| Crystal | Symmetry | Case | experiment | Functional | Remark | Highest Γ-point phonon frequency [cm⁻¹] |
|---|---|---|---|---|---|---|
| monoclinic Ti6Al3CN2 | C2/m, no. 12 | - | - | PBEsol | without LO-TO splitting | 692 |
| monoclinic Ta2Ru2IrCo3 | C2/m, no. 12 | - | - | PBEsol | without LO-TO splitting | 277 |
| orthorhombic BaSrCdAs2 | Cmc21, no. 36 | (001) biaxial strain, ε = -1% | - | HSE06 | without LO-TO splitting | 179 |
| tetragonal silicon(IV) oxide (SiO2) | I4/m, no. 87 | - | SiO2 (P42/mnm): highest zone-centre phonon 966.2 cm⁻¹ (Raman) | PBEsol | without LO-TO splitting | 957 |
| CuAlTe2 | R3m | - | - | PBEsol | without LO-TO splitting | 362 |
| HgCd3S2Te2 | P3m1 | - | - | SevenNet-l3i5 (machine-learned potential) | without LO-TO splitting | 249 |
| cubic ScPdCuSn | F-43m, no. 216 | - | - | HSE12s | without LO-TO splitting | 222 |
| YP2 | P6/mmm | - | - | HSE06 | without LO-TO splitting | 208 |
| hexagonal RbAlSi | P-6m2, no. 187 | lattice parameters set to CsAlSi values | - | optB88-vdW | without LO-TO splitting | 422 |
| hexagonal MnAgGa | P63/mmc, no. 194 | lattice parameters set to MnCuGa values | - | r2SCAN | doubtful; without LO-TO splitting | 289 |
| rhombohedral titanium(II) chloride (TiCl2) | R3m, no. 160 | - | - | HSE06+D3 | without LO-TO splitting | 417 |
| tetragonal Be2CdHgS4 | I-4, no. 82 | - | - | PBEsol | without LO-TO splitting | 542 |
| inverse perovskite Ti3InN | - | +4.5% uniaxial deformation along [001], cell otherwise fixed | - | PBEsol | without LO-TO splitting | 580 |
| trigonal Pd2In3 | P-3m1, no. 164 | +2% uniaxial deformation along [11-20], cell otherwise fixed | - | PBEsol | doubtful: the k-mesh, or the interpolation on it, may be too coarse; without LO-TO splitting | 176 |
| tetragonal ReAg8 | I4/mmm, no. 139 | lattice parameters set to RePt8 values | - | PBEsol | without LO-TO splitting | 207 |
| rhombohedral NaRhF6 | R-3, no. 148 | (0001) biaxial strain, ε = -0.8% | - | PBEsol | without LO-TO splitting | 641 |
| orthorhombic Mn3Zn2Al | Cmmm, no. 65 | - | - | PBEsol | without LO-TO splitting | 330 |
| hexagonal Ti4ZnC2S | P-6m2, no. 187 | - | - | PBEsol | without LO-TO splitting | 641 |
| hexagonal Ti4AlN2S | P-6m2, no. 187 | - | - | HSE06 | without LO-TO splitting | 593 |
| B1 cadmium(II) selenide | - | under an applied pressure of 1 GPa | CdSe (wurtzite, P63mc) at ambient pressure: zone-centre TO phonon 21 meV, or 169 cm⁻¹ (300 K, E1) | vdW-DF3-opt1 | without LO-TO splitting | 104 |
| tetragonal Ga4GeP2Se | I-42m, no. 121 | - | - | PBEsol | without LO-TO splitting | 343 |
| Hg3Zn2S5 | R3m | - | - | r2SCAN | without LO-TO splitting | 333 |
| wurtzite BAs | P63mc | at 16 GPa | BAs (zinc blende, F-43m) at ambient pressure: highest zone-centre phonon 698 cm⁻¹ (single crystal, 294 K, Raman spectroscopy) | PBEsol | without LO-TO splitting | 784 |
| monoclinic elemental fluorine (F) | P21/c, no. 14 | - | - | HSE06+D3(BJ) | without LO-TO splitting | 1099 |
| HgSc2Se2Te2 | C2 | - | - | HSE06 | without LO-TO splitting | 280 |
| CsSiSe3 | P-1 | - | - | r2SCAN | without LO-TO splitting | 486 |
| trigonal NaPbIrH6 | P3m1, no. 156 | - | - | PBEsol | without LO-TO splitting | 2019 |
| triclinic GaPSSe3 | P1, no. 1 | - | - | PBEsol | without LO-TO splitting | 501 |
| trigonal CrNiSe2 | P-31m, no. 162 | lattice parameters set to TiCrSe2 values | - | PET-OMat-S (machine-learned potential) | doubtful: it relaxed to a cell whose proportions differ from the given one's by over 8%; without LO-TO splitting | 186 |
| tetragonal Mg4ScAg | P4/mmm, no. 123 | - | - | HSE06 | without LO-TO splitting | 249 |
| cubic Ni7Ag | Fm-3m, no. 225 | lattice parameters set to Pd7Ag values | - | EAM (force field) | without LO-TO splitting | 177 |
| LuAlSn | P-6m2 | - | - | PBEsol | without LO-TO splitting | 248 |